DFT results

When TlHgCl3 (Pnma) is measured, the band gap is 2.74 eV (single crystal, 292 K, optical absorption edge). When TlHgCl3 [Pnma] is calculated with optB88-vdW, the calculated least direct gap is 2.37 eV.

Experiment gives IrAs2 (P21/c) an optical gap of 1.0 eV (300 K, direct, approximate). When iridarsenite (iridium diarsenide) (structure relaxed at the r²SCAN level) is calculated with G0W0@r2SCAN, the calculated band gap is 1.21 eV.

As measured, SnO2 (P42/mnm) has an electronic permittivity of 4 (rutile, directional average). We ran r2SCAN with independent particles and G0W0's gap on rutile SnO2 [P42/mnm] (on the r2SCAN structure) and found that its electronic permittivity is 3.63.

In the lab, CaF2 (Fm-3m) shows a shear modulus of 42.7 GPa, a Young's modulus of 110 GPa, a Poisson's ratio of 0.29 (cubic, polycrystal, 293 K), a C11 of 164 GPa (single crystal, 300 K) and a C12 of 44.01 GPa (single crystal). We ran rVV10 on calcium difluoride [#225] and found that its isotropic shear modulus is 40.8 GPa, its isotropic Young's modulus is 106 GPa, its isotropic Poisson's ratio is 0.297, its elastic constant C11 is 164 GPa, its elastic constant C12 is 48.2 GPa and its elastic constant C13 is 48.2 GPa.

When CaZn₂P₂ [#164] is calculated with revTPSS, the calculated least direct gap is 1.13 eV.

In experiments on BiTeI (P3m1), the electronic permittivity is 19 (in the basal plane). When bismuth tellurium iodide [#156] is calculated with r2SCANh, the electronic permittivity is 9.15.

When EuIn2As2 [P63/mmc] is calculated with BLYP, the energy of formation is -0.65 eV/atom.

In the lab, FeCO3 (R-3c) shows a static permittivity of 7 (siderite, mineral, radio to microwave frequency). When calcite-type iron(II) carbonate is calculated with HSE06, the static permittivity is 7.9.

Experimentally, BaMn2Sb2 (I4/mmm) has a band gap of 0.41 eV (tetragonal ThCr2Si2-type, four-probe electrical resistivity). We ran B3LYP on BaMn₂Sb₂ [#139] and found that its calculated least direct gap is 1.75 eV.

In the lab, BiTeCl (P63mc) shows a formation enthalpy of -165 kJ/mol, or -0.571 eV per atom (give or take 0.023, at 298 K, from vapour pressures). When BiTeCl [P63mc] is calculated with r2SCAN+rVV10, corrected for spin-orbit coupling, the energy of formation is -0.64 eV/atom.

Experimentally, Ba2YInSe5 (Cmc21) has a = 4.252, b = 18.74, c = 13.271 Å (153 K, diffraction, on the paper's own axes). We ran rVV10 on Ba2YInSe5 [Cmc21] and found that its lattice constant a is 4.321 Å, its lattice constant b is 19.031 Å and its lattice constant c is 13.445 Å.

Experiment gives NbC (Fm-3m) a bulk modulus of 296 GPa. When cubic niobium(IV) carbide is calculated with LAK, the bulk modulus is 301 GPa.

Measurements on Si (Fd-3m) find a highest zone-centre phonon of 520 cm⁻¹ (Raman scattering). When c-elemental silicon is calculated with PET-OMAD, harmonic, on a structure that the potential relaxed and DFT didn't (remark: without LO-TO splitting), the top optical phonon is 506 cm-1.

We ran AM05 on Ba3ThSe7 [Imm2] and found that its calculated least direct gap is 0.90 eV.

We ran HSEsol on Zn₂MoO₄(TeO₃) [#4] and found that its calculated band gap is 4.82 eV.

In the lab, LiCl (Fm-3m) shows a volume of 17.00 Å³/atom (diffraction). We ran AM05 on rock-salt lithium chloride and found that its volume is 16.8 Å³/atom.